First-principles data

CdSe in P42/mnm, #136 / B1WC / atomic volume: 29.4 Å³ per atom; vs observed: CdSe (P63mc): volume = 28.05 Å³/atom (diffraction)
Si in P21/m / PET-OMAD-S (machine-learned potential) / atomic volume: 20.6 Å³ per atom; vs observed: Si (Fd-3m): volume = 20.02 Å³/atom (298 K, diffraction)
Ba2SrCaSe3S in P1 / r²SCAN / atomic volume: 31.6 Å³ per atom
EuFe2P2 in I4/mmm / r²SCAN (remark: doubtful: it relaxed to a cell whose proportions differ from the given one's by over 8%) / atomic volume: 16.4 Å³ per atom
InSiTe3 in P-31m, #162 / rev-vdW-DF2 / atomic volume: 31.2 Å³ per atom
chalcopyrite AlAgTe2 / PET-MAD-S 1.6+D3(BJ) (machine-learned potential) / atomic volume: 30.1 Å³ per atom; vs observed: volume = 29.31 Å³/atom (diffraction)
CuBa2P2O8 in C2/m, #12 / SevenNet-0 (machine-learned potential) (remark: not the ground state) / atomic volume: 16.7 Å³ per atom
HgAg2Yb3Ge3 in Amm2, #38 / HSE12 / atomic volume: 22.2 Å³ per atom